{"compound": "tetragonal ordered Ge0.25Si0.75O2", "space_group": "P-4", "method": "MACE-MPA-0 (machine-learned potential)", "V/N [Å^3/atom]": 16}
{"compound": "rhombohedral InScY2N4", "space_group": "R3m", "method": "PET-OMat-S (machine-learned potential)", "V/N [Å^3/atom]": 13}
{"compound": "rhombohedral Sn5As3", "space_group": "R3m", "method": "PBE", "V/N [Å^3/atom]": 26}
{"compound": "TaCuAl10", "space_group": "R-3", "system": "-2% uniaxial strain along [0001]", "method": "PBEsol", "V/N [Å^3/atom]": 16}
{"compound": "rhombohedral Hf5CN4", "space_group": "R-3m", "system": "+0.75% biaxial strain in the (0001) plane", "method": "LDA", "V/N [Å^3/atom]": 11}
{"compound": "orthorhombic TaTiO4", "space_group": "Pmn2_1", "system": "+1% biaxial strain in the (100) plane", "method": "PET-OMat-S (machine-learned potential)", "V/N [Å^3/atom]": 12}
{"compound": "LuYAl2O6", "space_group": "P4/mmm", "system": "at 6 GPa", "method": "PBEsol", "V/N [Å^3/atom]": 10}
{"compound": "trigonal In3AsSb2", "space_group": "P3m1", "method": "PBEsol", "V/N [Å^3/atom]": 32}
{"compound": "hexagonal gallium(III) nitride (GaN)", "space_group": "P6_3/mmc", "method": "vdW-DF2", "V/N [Å^3/atom]": 18, "experiment": "GaN (P63mc): volume 11.52 Å³/atom (diffraction)"}
{"compound": "orthorhombic GeTeO4", "space_group": "Cmmm", "method": "PBE", "V/N [Å^3/atom]": 13}
{"compound": "tetragonal Co9LaP4", "space_group": "I4/mcm", "method": "PBE", "V/N [Å^3/atom]": 12}
{"compound": "tetragonal SnNbSr2O6", "space_group": "P4/mmm", "method": "PBEsol", "V/N [Å^3/atom]": 13}
{"compound": "tetragonal ZnNiNb3", "space_group": "I4mm", "system": "+1.6% uniaxial strain along [100]", "method": "PBE", "V/N [Å^3/atom]": 16}
{"compound": "cubic TaGe", "space_group": "F-43m", "method": "PBEsol+SOC", "V/N [Å^3/atom]": 24}
{"compound": "hexagonal Al2B2As3P", "space_group": "P-6m2", "method": "LDA", "V/N [Å^3/atom]": 17}
{"compound": "Ba3P4", "space_group": "Fdd2", "method": "PBEsol", "V/N [Å^3/atom]": 29, "experiment": "volume 29.74 Å³/atom (diffraction)"}
{"compound": "Co4NiSi10", "space_group": "R-3m", "system": "-3% biaxial strain in the (10-10) plane", "method": "PBE", "V/N [Å^3/atom]": 12}
{"compound": "tetragonal B2PN", "space_group": "P-4m2", "system": "-0.8% biaxial strain in the (001) plane", "method": "PBE+D3", "V/N [Å^3/atom]": 9}
{"compound": "YScAlN3", "space_group": "P3m1", "method": "r²SCAN", "V/N [Å^3/atom]": 11}
{"compound": "tetragonal ordered Zr0.5Ti0.5O2", "space_group": "P-4m2", "system": "at 8 GPa", "method": "PBEsol", "V/N [Å^3/atom]": 10}
{"compound": "tetragonal VZrC2", "space_group": "P4/mmm", "system": "+1.5% biaxial strain in the (001) plane", "method": "r²SCAN", "V/N [Å^3/atom]": 11}
{"compound": "sillimanite (Al2SiO5)", "space_group": "Pnma", "system": "+1.5% biaxial strain in the (100) plane", "method": "rigid-ion Morse (force field)", "V/N [Å^3/atom]": 10, "experiment": "unstrained Al2SiO5 (Pnma): volume 10.35 Å³/atom (diffraction)"}
{"compound": "tetragonal Li3Ag2F5", "space_group": "I4/mmm", "method": "LDA", "V/N [Å^3/atom]": 10}
{"compound": "tetragonal SnHfO4", "space_group": "P-4m2", "method": "PW91", "V/N [Å^3/atom]": 12}
{"compound": "AlB2P3", "space_group": "P3m1", "method": "PBE", "V/N [Å^3/atom]": 15}
{"compound": "monoclinic CdBa3F8", "space_group": "Pm", "method": "SevenNet-l3i5 (machine-learned potential)", "V/N [Å^3/atom]": 18}
{"compound": "rhombohedral magnesium metagermanate (MgGeO3)", "space_group": "R32", "system": "at 2 GPa", "method": "PBE", "V/N [Å^3/atom]": 10, "experiment": "MgGeO3 (C2/c) at ambient pressure: volume 10.88 Å³/atom (293 K, diffraction)"}
{"compound": "orthorhombic InCuPI", "space_group": "I2_12_12_1", "system": "-1.5% biaxial strain in the (100) plane", "method": "PBEsol", "V/N [Å^3/atom]": 26}
{"compound": "hcp Fe", "space_group": "P63/mmc", "method": "PBE", "V/N [Å^3/atom]": 10, "experiment": "Fe (Im-3m): volume 11.76 Å³/atom (298 K, diffraction)"}
{"compound": "K2NiF4-type dicalcium germanate", "space_group": "I4/mmm", "method": "PBEsol", "V/N [Å^3/atom]": 12, "experiment": "Ca2GeO4 (Pnma): volume 14.46 Å³/atom (295 K, diffraction)"}
{"compound": "tetragonal Tl3In3LuMg", "space_group": "P-4m2", "system": "-0.5% biaxial strain in the (001) plane", "method": "PBEsol", "V/N [Å^3/atom]": 25}
{"compound": "quartz (silicon dioxide)", "space_group": "P3_221", "method": "rigid-ion Morse (force field)", "V/N [Å^3/atom]": 13, "experiment": "volume 12.58 Å³/atom (diffraction)"}